Computed values

- Pb4Pt (Ccce, no. 68): r2SCAN mean atomic volume 28 Å³ per atom [measured: Pb4Pt (P4/nbm): volume = 26.55 Å³/atom (diffraction)]
- cubic HfO2, start: HSE06: G0W0@HSE06 with spin-orbit coupling calculated electronic band gap 6.2 eV [measured: HfO2 (phase not stated): band gap = 5.68 eV]
- Ca8P5Se (I-4, no. 82): r²SCAN+rVV10 bulk elastic modulus 54 GPa
- Mo5Ta2 (R-3m, no. 166): r2SCAN ΔHf -0.2 eV/atom